Computed values

According to PBE+U, cubic PbTiO3 (#221) has an average volume per atom of 12.6 Å^3/atom. Experimentally, PbTiO3 (P4mm) has a volume of 12.68 Å³/atom (298 K, diffraction). At the r²SCAN+D4 level, demicheleite-(Br) (BiSBr) shows a m_e* of 0.41 mₑ. At the MACE-MPA-0 (machine-learned potential) level, Mn2TiMoO7 (#8) shows a Voigt–Reuss–Hill shear modulus of 36.04 GPa, a modulus of elasticity (Hill average) of 96.98 GPa, a polycrystalline Poisson's ratio ν (Hill average) of 0.345, an isotropic aggregate V_P of 6.300 km s⁻¹, a S-wave velocity of the polycrystalline material of 3.062 km s⁻¹ and a Debye temperature Θ_D from the average sound velocity of 421.4 K. At the PBE0@PBE level, ordered Ge0.5Si0.5C (#160) shows a calculated energy band gap of 2.89 eV.